monoclinic ZrCdSi2O7 (space group C2, No. 5) by PBEsol → electron effective mass m* 0.53 m_0
tetragonal Al3Rh2Fe (space group P4/mmm, No. 123) by HSE06 → elastic constant C33 397.6 GPa, elastic constant C44 133.0 GPa, Poisson's ratio (Voigt–Reuss–Hill average) 0.235, longitudinal wave velocity of the polycrystalline aggregate 7.191 km/s, transverse sound velocity vt of the polycrystalline aggregate 4.231 km/s, Debye temperature from elastic constants 601.9 K
rhombohedral hexaiododisilane (SiI3) (space group R-3, No. 148) by TASK → hole effective mass (harmonic mean over directions) 1.815 m_0
rhombohedral AlRh3Gd2 (space group R-3m, No. 166), at p = 5 GPa by PBEsol → (V − V0)/V0 -3.257 %
MgCu2SiTe4 (space group I-42m) by PBE0 → calculated minimum direct band gap 2.273 eV
rhombohedral Pt6Ta7 (space group R-3m, No. 166) by r2SCAN → average volume per atom 16.7 Å^3/atom
tetragonal Ni4PtFeMn4 (space group P4/m, No. 83) by PBEsol → total magnetic moment per atom 2.05 μ_B/atom
monoclinic bismuth selenobromide (BiSeBr) (space group P21/m, No. 11) by DD-RSH-CAM → calculated minimum direct band gap 2.475 eV [lab value: BiSeBr (Pnma): smallest direct gap 1.54 eV (film, room-temperature photoluminescence peak)]